Computed values

HSE06 hybrid DFT predicts that tetragonal RuNi2Mo (space group No. 123) has an atomic volume of 12.3 Å3/atom.

DFT (PBEsol) gives orthorhombic SnFe3 (space group No. 71) an atomic volume of 12.9 Å3/atom. As measured, SnFe3 (P63/mmc) has a volume of 13.98 Å³/atom (diffraction).

r2SCAN+rVV10 gives tetragonal TaAsO5 (space group No. 129) an atomic volume of 12.6 Å3/atom.

r2SCAN meta-GGA predicts that tetragonal ZnAu5Sr (space group No. 119) has an atomic volume of 19.6 Å3/atom.

WC predicts that trigonal ordered In0.5Ga0.5N (space group No. 156) (at 1.5 GPa) has an atomic volume of 13.3 Å3/atom.

r2SCAN meta-GGA gives cubic AlNaCs2F6 (space group No. 225) an atomic volume of 15.8 Å3/atom. In experiments on AlNaCs2F6 (R-3m), the volume is 16.42 Å³/atom (diffraction).

r2SCAN meta-GGA gives orthorhombic HgCaSrF6 (space group No. 44) an atomic volume of 14.6 Å3/atom.

SevenNet-0+D3(BJ) (machine-learned potential) gives tetragonal ordered K0.25Rb0.75SrBi (space group No. 107) (+1.2% (001) biaxial strain) (remark: doubtful: it relaxed to a cell whose proportions differ from the given one's by over 8%) an atomic volume of 46.0 Å3/atom.

DFT (PBEsol) gives tetragonal Zn2Mg6N (space group No. 123) an atomic volume of 17.2 Å3/atom.

r2SCAN meta-GGA predicts that hexagonal PdLaP (space group No. 187) has an atomic volume of 21.2 Å3/atom.

DFT-LDA gives orthorhombic Rh5Ti (space group No. 65) an atomic volume of 13.4 Å3/atom.

r2SCAN meta-GGA predicts that NiAgIn4 (space group P4/mmm) has an atomic volume of 21.6 Å3/atom.

MACE-MPA-0+D3(BJ) (machine-learned potential) gives tetragonal Bi3S3O2 (space group No. 139) an atomic volume of 20.3 Å3/atom. In the lab, it shows a volume of 20.31 Å³/atom (diffraction).

r2SCAN+SOC gives tetragonal PdLaSi (space group No. 109) (+1.5% [110] uniaxial strain) an atomic volume of 22.5 Å3/atom.

PET-OMAD-S (machine-learned potential) predicts that hexagonal Na3Sb has an atomic volume of 28.9 Å3/atom. In experiments on it, the volume is 29.48 Å³/atom (diffraction).

HISS gives chalcopyrite MgGeAs2 an atomic volume of 24.3 Å3/atom.